Computed values

Within r²SCAN, MgZnO2 in P-3m1 is found to have a theoretical bandgap energy of 2.58 eV. Measurements on MgZnO2 (alloy, P63mc) find a band gap of 4.5 eV (film).

K2TaNbO6 in Fm-3m was studied in RPBE, where its enthalpy of formation equals -2.40 eV/atom.

Within HSEsol, NbV3S8 in C2/m is found to have a theoretical bandgap energy of 0.00 eV.

Within PBE, MgCd3Zn3O7 in Cm (+0.8% uniaxial strain parallel to [001]) is found to have a lattice parameter a of 14.86 Å, a lattice parameter b of 3.393 Å, a unit cell dimension c of 8.472 Å, a theoretical density of 5.603 g/cc, a nearest-neighbor distance averaged over all atoms of 2.061 Å and a shortest center-to-vertex distance in the Zn coordination polyhedron of 1.992 Å.